Calculated properties

According to MACE-MPA-0 (machine-learned potential), ordered ZnS0.5Se0.5 [P-4m2, #115] (at a pressure of 1.5 GPa) has a volume of 21.4 Å³/atom.

At the PET-OMat-S (machine-learned potential) level, Na6K3As2P [Immm, #71] shows a volume of 25.2 Å³/atom.

According to hybrid DFT (HSE06), WNb2TiN4 [Pmm2, #25] has a volume of 10.0 Å³/atom.

According to OFR2, In4LaCd [P4/mmm] has a volume of 25.9 Å³/atom.

At the r²SCAN+rVV10 level, Sn2CrMoS8 [P3m1] (remark: not the ground state; doubtful: two programs disagree under rVV10) shows a volume of 20.3 Å³/atom.

According to revTPSS, anti-NiAs-type niobium nitride has a volume of 10.9 Å³/atom. As measured, NbN (P63/mmc) has a volume of 10.55 Å³/atom (diffraction).

According to DFT (PBEsol), LaIr [Cmcm] has a volume of 23.1 Å³/atom.

At the DFT (PBEsol) level, Al2GaPSb2 [Imm2, #44] shows a volume of 25.8 Å³/atom.

According to OFR2, Ni6BSi2 [P-62m] has a volume of 10.0 Å³/atom. When it is measured, the volume is 10.38 Å³/atom (diffraction).

At the PBE0 level, Rb2BiOF5 [I4mm] shows a volume of 21.3 Å³/atom.

According to HSE03, Mo5Ti [Cmmm, #65] has a volume of 15.4 Å³/atom.

At the DFT (r2SCAN) level, BaSr2Zr3O9 [P4/mmm] shows a volume of 14.5 Å³/atom.

According to r²SCAN+rVV10, ordered CuIn0.5Ga0.5SeTe [C2, #5] has a volume of 25.5 Å³/atom.

According to PET-MAD-S 1.6+D3(BJ) (machine-learned potential), PtHfSi [F-43m, #216] (at a pressure of 10 GPa) has a volume of 17.5 Å³/atom. Measurements on PtHfSi (Pnma) at ambient pressure find a volume of 15.91 Å³/atom (diffraction).

At the MEAM (force field) level, B1 aluminum nitride (+2.4% (001) biaxial strain) shows a volume of 8.8 Å³/atom. In experiments on unstrained AlN (P63mc), the volume is 10.43 Å³/atom (diffraction).

According to hybrid DFT (HSE06), ZrTi2Al4 [I4/mmm] has a volume of 17.1 Å³/atom.